Calculated properties

L12 PtFe3 (#221), under an applied pressure of 9 GPa by PBE (remark: without LO-TO splitting) => top zone-centre optical mode 295 cm⁻¹
scheelite-type potassium pertechnetate (#88) by MACE-MPA-0 (machine-learned potential) (remark: without LO-TO splitting) => top zone-centre optical mode 911 cm⁻¹
rock-salt SrO (Fm-3m), at 20 GPa by rigid-ion Morse (force field) (remark: without LO-TO splitting) => top zone-centre optical mode 425 cm⁻¹ [expt.: SrO (Fm-3m) at ambient pressure: highest zone-centre phonon 224.2 cm⁻¹ (TO mode)]
SnPtSe4, sheet by PET-MAD-S 1.6 (machine-learned potential) (remark: without LO-TO splitting) => top zone-centre optical mode 222 cm⁻¹
titanium dioxide-II, uniaxial [001] strain of -1.5% by r2SCAN (remark: without LO-TO splitting) => top zone-centre optical mode 826 cm⁻¹ [expt.: unstrained TiO2 (rutile, P42/mnm): highest zone-centre phonon 826 cm⁻¹ (Raman-active B2g mode)]
ZnIn2S4, sheet, -1.2% biaxial strain in its plane by PBE (remark: without LO-TO splitting) => top zone-centre optical mode 364 cm⁻¹
Hf2ZrO6 (Immm) by SevenNet-0 (machine-learned potential) (remark: without LO-TO splitting) => top zone-centre optical mode 634 cm⁻¹
NaRbF2 (#166) by SevenNet-0+D3(BJ) (machine-learned potential) (remark: without LO-TO splitting) => top zone-centre optical mode 280 cm⁻¹
LuYO3 (#161) by PBEsol (remark: without LO-TO splitting) => top zone-centre optical mode 597 cm⁻¹
Pd2BaSb2 (#123) by vdW-DF-C09 (remark: without LO-TO splitting) => top zone-centre optical mode 191 cm⁻¹
SiO2 (silica) (#227), biaxially strained by -1% in the (111) plane by PET-OMAD-S+D3(BJ) (machine-learned potential) (remark: without LO-TO splitting) => top zone-centre optical mode 1213 cm⁻¹ [expt.: unstrained SiO2 (P42/mnm): highest zone-centre phonon 966.2 cm⁻¹ (Raman)]
Hf3ZrC3N (Pmmm) by MACE-MPA-0 (machine-learned potential) (remark: without LO-TO splitting) => top zone-centre optical mode 645 cm⁻¹
Nb2O5 (niobium pentoxide) (#139) by PBEsol (remark: without LO-TO splitting) => top zone-centre optical mode 1002 cm⁻¹ [expt.: Nb2O5 (H, P2/m): highest zone-centre phonon 995 cm⁻¹ (298 K)]
WHfSi (#156) by PBEsol (remark: without LO-TO splitting) => top zone-centre optical mode 430 cm⁻¹
Sn2CdMgO4 (#156) by SevenNet-0 (machine-learned potential) (remark: without LO-TO splitting) => top zone-centre optical mode 454 cm⁻¹
IrCo3Si4 (R3), -3% biaxial strain in the (0001) plane, other dimensions held by GFN1-xTB (tight binding) (remark: without LO-TO splitting) => top zone-centre optical mode 454 cm⁻¹